DFT results

Ti6PdGaN2 (titanium palladium gallium nitride) (Fm-3m) was studied in r²SCAN, where its calculated band gap equals 0.0 eV.
Within HSE06, Mg3ZnO4 (Pm-3m) is found to have a calculated band gap of 4.2 eV.
Y5Pt2O12 (yttrium platinum oxide) (C2/m) was studied in HSE06, where its calculated band gap equals 0.0 eV.
Within HSE06, CaAg2Se2 (calcium silver selenide) (P-3m1) is found to have a calculated band gap of 1.5 eV.
Within HSE06, Mg2BN2Cl (C2/c) is found to have a calculated band gap of 4.8 eV.
Be7Sn8GeAs16 (I-4) was studied in r²SCANh, where its calculated band gap equals 0.0 eV.
Within r²SCAN, HgGa4As4S (R3m) is found to have a calculated band gap of 0.7 eV.
Bi3 In1 O18 Si6 (P3) was studied in r²SCANh, where its calculated band gap equals 4.1 eV.
AcS (actinium sulfide) (Fm-3m) was studied in r²SCAN, where its calculated band gap equals 0.0 eV.
Within r²SCAN, LiMgPdSn-type MnFeCoGe is found to have a calculated band gap of 0.0 eV. Experiment gives MnFeCoGe (F-43m) a band gap of 0 eV (metallic, no gap).
Be1 Cu2 Si1 Te4 (I-42m) was studied in r²SCAN, where its calculated band gap equals 0.3 eV.
Nd2NiCoO6 (neodymium nickel cobalt oxide) (P21/c) was studied in HSE06 (remark: 4f levels left out), where its calculated band gap equals 1.5 eV.